Calculated properties

Calculations on Y2PS (space group C2/m) with r²SCAN yield a lattice constant a of 6.863 Å, a lattice constant b of 3.966 Å, a lattice constant c of 6.883 Å, a density of 4.528 g/cm³, a mean distance to the nearest neighbour of 2.788 Å and a mean distance from S to its 6 nearest neighbours of 2.841 Å. Calculations on Co2C (dicobalt carbide) (space group Pnnm) with r²SCAN yield a lattice constant a of 4.320 Å, a lattice constant b of 4.323 Å, a lattice constant c of 2.851 Å, a density of 8.101 g/cm³, a mean distance to the nearest neighbour of 1.881 Å and a shortest distance from C to its first shell of neighbours of 1.881 Å. Measurements on it find a = 4.465 Å (powder, on the paper's own axes) and a density of 7.76 g/cm³. With r²SCAN, we obtain for YTlSe2 (space group P63/mmc) (-2% biaxial strain in the (0001) plane) a lattice constant a of 4.076 Å, a lattice constant c of 15.77 Å, a density of 6.603 g/cm³, a mean distance to the nearest neighbour of 2.970 Å, a shortest distance from Y to its first shell of neighbours of 2.858 Å and a longest distance from Y to its first shell of neighbours of 2.858 Å. In experiments on unstrained YTlSe2 (monoclinic), the density is 6.34 g/cm³ (X-ray). Calculations on Mo4STe7 (space group P3m1) (-2% uniaxial strain along [0001]) with r2SCAN+rVV10 yield a lattice constant a of 3.500 Å, a lattice constant c of 27.35 Å, a density of 7.495 g/cm³, a mean distance to the nearest neighbour of 2.671 Å, a shortest distance from S to its first shell of neighbours of 2.467 Å and a longest distance from S to its first shell of neighbours of 2.467 Å.